rubidium hexafluoroantimonate (RbSbF6) (R-3, no. 148)
functional: HSE06@PBE
calculated widest gap in the density of states around EF: 7.485 eV
calculated electronic gap between occupied and empty levels: 7.485 eV

ordered KTa0.5Nb0.5O3 (P4/mmm, no. 123)
functional: mBJ
calculated widest gap in the density of states around EF: 2.429 eV
calculated electronic gap between occupied and empty levels: 2.429 eV
observed: KTa0.5Nb0.5O3 (alloy): band gap = 3.6 eV

ordered Hf0.5Zr0.5GeO4 (I-4, no. 82)
functional: PBEsol
calculated widest gap in the density of states around EF: 4.046 eV
calculated electronic gap between occupied and empty levels: 4.046 eV

scandium aluminate (ScAlO3) (R-3, no. 148), V_Sc (q = 0) defect, simulation box of 40 atoms
functional: HSEsol
calculated widest gap in the density of states around EF: 5.077 eV
calculated electronic gap between occupied and empty levels: 0.327 eV
total spin magnetic moment of the cell: 3 μB
largest on-site spin moment: 0.578 μB

ordered MgGe0.5Si0.5O3 (R3, no. 146), V_Ge (q = 0) defect, simulation box of 40 atoms
functional: optB88-vdW
calculated widest gap in the density of states around EF: 3.948 eV
calculated electronic gap between occupied and empty levels: 0.000 eV

C (I41/amd), B substituting for C, under -1% of biaxial strain in the (001) plane, 1 in 32
functional: GFN1-xTB (tight binding)
calculated widest gap in the density of states around EF: 5.790 eV
calculated electronic gap between occupied and empty levels: 0.000 eV
observed: undoped C (diamond, Fd-3m): band gap = 5.47 eV (300 K)

ordered InBr0.5I0.5 (Amm2, no. 38), Se_Br defect, sublattice concentration 1/6
functional: SCAN
calculated widest gap in the density of states around EF: 1.260 eV
calculated electronic gap between occupied and empty levels: 0.000 eV

2H-silicon carbide (P6_3mc, no. 186), B_C defect, sublattice concentration 1/18
functional: r²SCAN
calculated widest gap in the density of states around EF: 2.297 eV
calculated electronic gap between occupied and empty levels: 0.000 eV
observed: undoped SiC (2H, P63mc): band gap = 3.2 eV

HfSi4C5 (I-4, no. 82)
functional: GFN1-xTB (tight binding)
calculated widest gap in the density of states around EF: 1.737 eV
calculated electronic gap between occupied and empty levels: 1.737 eV

Ge2Sc2Te5 (P-3m1, no. 164), V_Te (q = 0) defect (next to 6 Ge), simulation box of 36 atoms
functional: HSE06
calculated widest gap in the density of states around EF: 0.526 eV
calculated electronic gap between occupied and empty levels: 0.526 eV

BiSbTe3, freestanding sheet
functional: HSE06@PBE
calculated widest gap in the density of states around EF: 1.232 eV
calculated electronic gap between occupied and empty levels: 1.232 eV

ordered In0.5Ga0.5S0.5Se0.5 (P-6m2, no. 187), V_Ga (q = 0) defect, simulation box of 32 atoms
functional: LDA
calculated widest gap in the density of states around EF: 0.378 eV
calculated electronic gap between occupied and empty levels: 0.000 eV

Cs4Au6S5 (P31m, no. 157), V_S (q = 0) defect (3-fold site), simulation box of 30 atoms
functional: HSE06@PBE
calculated widest gap in the density of states around EF: 2.893 eV
calculated electronic gap between occupied and empty levels: 2.893 eV

BaSb2O6 (P-31m)
functional: PBEsol
calculated widest gap in the density of states around EF: 3.015 eV
calculated electronic gap between occupied and empty levels: 3.015 eV

HfPtSi (F-43m, no. 216), Si_i (q = 0) defect, simulation box of 24 atoms
functional: PBE
calculated widest gap in the density of states around EF: 0.216 eV
calculated electronic gap between occupied and empty levels: 0.216 eV

ordered Ge0.5Si0.5O2 (C222_1, no. 20)
functional: RPBE
calculated widest gap in the density of states around EF: 4.580 eV
calculated electronic gap between occupied and empty levels: 4.580 eV

NaSrIn3P4 (P-43m, no. 215), Pt_Na defect, sublattice concentration 1/4
functional: HSE06
calculated widest gap in the density of states around EF: 0.651 eV
calculated electronic gap between occupied and empty levels: 0.651 eV
total spin magnetic moment of the cell: 1 μB
largest on-site spin moment: 0.214 μB

HfSnS4 (P-3m1, no. 164)
functional: HSE06@PBE
calculated widest gap in the density of states around EF: 1.772 eV
calculated electronic gap between occupied and empty levels: 1.772 eV

BiSbSeTe2 (P1, no. 1), Sb_Bi (q = 0) defect (next to 4 Se and 2 Te), simulation box of 30 atoms
functional: HSE06@PBE
calculated widest gap in the density of states around EF: 0.321 eV
calculated electronic gap between occupied and empty levels: 0.321 eV

BeZn3S4 (R3m), neutral Zn-on-Be antisite, 32-atom cell
functional: HSE06@PBE
calculated widest gap in the density of states around EF: 3.757 eV
calculated electronic gap between occupied and empty levels: 3.757 eV

GeAsSe, neutral As-on-Ge antisite (site 1 of 2) in a sheet, 24-atom cell
functional: HSE06
calculated widest gap in the density of states around EF: 1.510 eV
calculated electronic gap between occupied and empty levels: 0.583 eV
largest on-site spin moment: 0.119 μB

MgZn5O6 (R3, no. 146)
functional: PBEsol
calculated widest gap in the density of states around EF: 1.125 eV
calculated electronic gap between occupied and empty levels: 1.125 eV

TaNbO5 (P2/m, no. 10)
functional: r²SCAN
calculated widest gap in the density of states around EF: 2.209 eV
calculated electronic gap between occupied and empty levels: 2.209 eV

ordered Ge1.5Si1.5N4 (R3, no. 146), Ga_Ge defect, sublattice concentration 1/6
functional: LDA
calculated widest gap in the density of states around EF: 3.108 eV
calculated electronic gap between occupied and empty levels: 0.000 eV

Ge4Si3 (Cm, no. 8), Ge_Si (q = 0) defect (site 6 of 6), simulation box of 42 atoms
functional: LDA
calculated widest gap in the density of states around EF: 0.513 eV
calculated electronic gap between occupied and empty levels: 0.513 eV

In2Ga3AlN6 (P3m1, no. 156)
functional: PBEsol
calculated widest gap in the density of states around EF: 0.458 eV
calculated electronic gap between occupied and empty levels: 0.458 eV

WMoS2Se2 (P3m1), neutral W-on-Mo antisite (next to 6 Se), 36-atom cell
functional: GFN1-xTB (tight binding)
calculated widest gap in the density of states around EF: 1.043 eV
calculated electronic gap between occupied and empty levels: 1.043 eV
observed: WMoS2Se2 (alloy, P63/mmc): optical gap = 1.74 eV (nanostructure, UV-Vis absorbance)

ordered Sn0.5Ge0.25Si0.25O2 (Cmm2, no. 35), Nb_Sn defect (site 2 of 2), sublattice concentration 1/8
functional: HSE03
calculated widest gap in the density of states around EF: 2.107 eV
calculated electronic gap between occupied and empty levels: 1.089 eV
total spin magnetic moment of the cell: 1 μB
largest on-site spin moment: 0.454 μB

wurtzite aluminum nitride (P6_3mc, no. 186), Li_i (q = 0) defect, simulation box of 36 atoms
functional: PBEsol
calculated widest gap in the density of states around EF: 3.923 eV
calculated electronic gap between occupied and empty levels: 0.000 eV
observed: undoped AlN (adamantine, P63mc): band gap = 6.2 eV (300 K)

zinc-blende copper(I) chloride, S_Cl defect, sublattice concentration 1/16
functional: PBEsol
calculated widest gap in the density of states around EF: 0.645 eV
calculated electronic gap between occupied and empty levels: 0.000 eV
observed: undoped CuCl (sphalerite, F-43m): band gap = 3.4 eV (4.2 K, direct)

ordered Ge0.1Si0.9 (Cm, no. 8)
functional: LDA
calculated widest gap in the density of states around EF: 0.575 eV
calculated electronic gap between occupied and empty levels: 0.575 eV

ordered Sc0.25Ga0.25Al0.5N (Pm, no. 6), N_i (q = 0) defect, simulation box of 32 atoms
functional: HSE06
remark: doubtful
calculated widest gap in the density of states around EF: 1.924 eV